Simulation summary

- ferroelectric orthorhombic ZrO2: AM05 atomic volume 11 Å³ per atom; vs expt.: volume = 11.28 Å³/atom (diffraction)
- Ag1 Ga2 Sb1 Te2 in I-4m2, #119: rMGGAC hole effective mass (harmonic mean over directions) 0.206 mₑ